- CuNb2O6 (C2/m): LDA+U (remark: not the ground state) highest spin moment of any atom 0.677 Bohr magnetons
- Na$_2$ScTiSe$_4$ (P2/m): HSE06 highest spin moment of any atom 0.894 Bohr magnetons
- MnNiV2O7 (C2), -4.5% uniaxial strain along [001], other dimensions held: PBEsol (remark: not the ground state) highest spin moment of any atom 3.729 Bohr magnetons, strain energy E$_s$ 15.48 meV/atom, stress along the uniaxial loading direction (positive for tension) -9.503 GPa
- double perovskite Ba$_2$NiMoO$_6$ (Fm$\bar{3}$m): HSE06 highest spin moment of any atom 1.746 Bohr magnetons, median energy of optical excitations 9.068 eV; vs measured: ordered moment 2.04 μB (for Ni, by neutron diffraction, on a powder)
- LaTiAl$_2$O$_6$ (P4/mmm): HSE06 highest spin moment of any atom 0.941 Bohr magnetons
- LaNd2SnO (P4/mmm), -2% biaxial strain in the (001) plane: HISS (remark: doubtful: the cells may be in different spin or electronic states, so their differences needn't come from the stated change) highest spin moment of any atom 2.991 Bohr magnetons
- UCu$_2$Si$_2$ (I4/mmm): r2SCAN highest spin moment of any atom 2.359 Bohr magnetons; vs measured: ordered moment 2 μB (for U, neutron powder diffraction)
- Na3RuF7 (sodium ruthenium fluoride) (Cm), in the unit cell of Ag3RuF7: TASK highest spin moment of any atom 1.695 Bohr magnetons
- MnCr$_2$O$_8$ (P$\bar{3}$), uud spin arrangement: rev-vdW-DF2 highest spin moment of any atom 2.485 Bohr magnetons, energy relative to the solution from a ferromagnetic initial guess 1.857 meV per Mn atom
- plutonium(III) oxysulfide (Pu$_2$O$_2$S) (P$\bar{3}$m1): PBEsol+U+SOC highest spin moment of any atom 4.624 Bohr magnetons, largest single-atom μ$_{orb}$ (magnitude) 2.651 Bohr magnetons
- FeCoC (P2/m), magnetic configuration: parallel: WC highest spin moment of any atom 1.638 Bohr magnetons
- gadolinium cuprate (Gd$_2$CuO$_4$) (I4/mmm), uniaxial strain ε = -0.8% along [100]: HSE06 highest spin moment of any atom 6.841 Bohr magnetons